First-principles data

- SbF3 (space group Ama2): B3PW91 calculated band gap 6.0 eV; vs measured: optical gap 4.3 eV (UV-vis-NIR absorption edge)
- Na3TaSe3S (space group Cm, monoclinic): r2SCAN meta-GGA density 3.473 g/cm³, mean distance to the nearest neighbour 2.509 Å, lattice constant a 8.940 Å, lattice constant b 9.138 Å, lattice constant c 7.457 Å, β of the conventional cell 125.4 °
- SrMgSe4 (space group I222, orthorhombic): r2SCAN meta-GGA volume 26 Å³/atom
- ordered ZrSe1.5Te0.5 (space group P3m1, trigonal), with the lattice vectors of Pt2Se3Te: r2SCAN+D3(BJ) mean distance to the nearest neighbour 2.638 Å, mean distance from the Zr site to its 6 nearest neighbours 2.657 Å
- Ru2CoAl3 (space group P4/mmm, tetragonal): GGA-PBEsol lowest optical phonon at the zone centre (negative if imaginary) 133.5 cm⁻¹
- La2ScInN4 (space group P4/mmm): GGA-PBEsol energy of formation -1.0 eV/atom
- KAuC2 (space group P4/mmm, tetragonal): r2SCAN meta-GGA energy of formation 0.1 eV/atom
- NaIrS2 (space group R3m, rhombohedral): PET-OMat-S (machine-learned potential) bulk modulus 72 GPa
- TiVCo2As2 (space group P-4m2): r2SCAN meta-GGA energy of formation -0.6 eV/atom
- ordered HgS0.75Te0.25 (space group Pmn2_1, orthorhombic): PET-MAD-S 1.6 (machine-learned potential) bulk modulus 50 GPa
- Au2AgAl (space group P4/mmm, tetragonal): HSE06 hybrid DFT (remark: doubtful) mean Fermi velocity 11.74 10⁵ m/s
- Mn2FeCoHfZrSi4 (space group P2, monoclinic): r2SCAN+rVV10 volume 14 Å³/atom
- SnMo3S5Te3 (space group P3m1, trigonal): HSE06+D3(BJ) (remark: doubtful) density of states within about 0.4 eV of the Fermi level 0.150 states/eV per atom
- LaAuGe (space group P-6m2): HSE06 hybrid DFT volume 24 Å³/atom; vs measured: LaAuGe (P63mc): volume 23.45 Å³/atom (diffraction)
- Y3AsTe2 (space group P-3m1, trigonal), +1.5% (0001) biaxial strain, out-of-plane dimension fixed: HSE06 hybrid DFT density of states within about 0.2 eV of the Fermi level 0.404 states/eV per atom, energy relative to the unstrained cell 5.869 meV/atom, mean in-plane stress, positive in tension 2.198 GPa
- CaSc2Ni3 (space group P4/mmm, tetragonal): DFT-LDA density of states within about 0.2 eV of the Fermi level 0.640 states/eV per atom